First-principles data

- CrTiNbN3 [P-3m1], +2.4% uniaxial strain along [0001]: PBEsol cell volume per atom 9 A^3/atom
- NiPdGe2 [#11], +4.5% biaxial strain in (010), no Poisson relaxation: PET-OMAD-S (machine-learned potential) energy relative to the unstrained structure 47.77 meV atom⁻¹, ⟨σ_∥⟩ (tension positive) 10.61 GPa
- Pt7NiGe4Si4 [Pm], +0.5% biaxial strain in the (001) plane: AM05 electronic density of states near the Fermi level (within about 0.4 eV) 0.285 states/eV per atom
- ordered Sr0.5Ca0.5Cd2Bi2 [#10], -1.5% biaxial strain parallel to (001): PET-MAD-S 1.6 (machine-learned potential) cell volume per atom 31 A^3/atom
- ZnCdMgSe3 [#156]: PBE Debye temperature from elastic wave velocities 221.8 K
- ordered Na0.5Li0.5Ta0.5Nb0.5O3 [#146]: GLLB-SC reciprocal of the direction-averaged inverse hole effective mass 4.327 m_e
- magnesium metagermanate [#99], P = 0.5 GPa: revPBE+D3(BJ) (remark: doubtful) reciprocal of the direction-averaged inverse hole effective mass 1.183 m_e
- red copper oxide [#224], +1.2% biaxial strain parallel to (001): PBEsol+D3(BJ) conduction-band effective mass 0.90 m_e [measured: unstrained Cu2O (Pn-3m): electron mass = 0.98 m_e]
- VNbTiN3 [#44]: r2SCAN+rVV10 (remark: doubtful) cell volume per atom 10 A^3/atom
- PbSi2N4 [#9]: GFN1-xTB (tight binding) incompressibility 145 GPa
- MgZn3S4 [Pmm2], +3% biaxial strain in the (001) plane: SevenNet-0 (machine-learned potential) cell volume per atom 21 A^3/atom
- Ni2TeCS2 [#4]: PET-OMat-S (machine-learned potential) Hill-averaged shear modulus G_H 31.23 GPa, E_Hill 82.40 GPa
- SiGe2N4 [#11]: HSE06 calculated lowest direct band-gap energy E_dir 4.552 eV
- VScLa2 [#25]: PET-OMat-S (machine-learned potential) ΔH_f 0.4 eV atom⁻¹
- Nb2TaN3 [#187]: PBE ΔH_f -1.1 eV atom⁻¹
- Pb2SSe [P3m1]: r²SCAN calculated lowest direct band-gap energy E_dir 1.148 eV [measured: PbS0.5Se0.5 (alloy, Fm-3m): band gap = 0.33 eV (300 K)]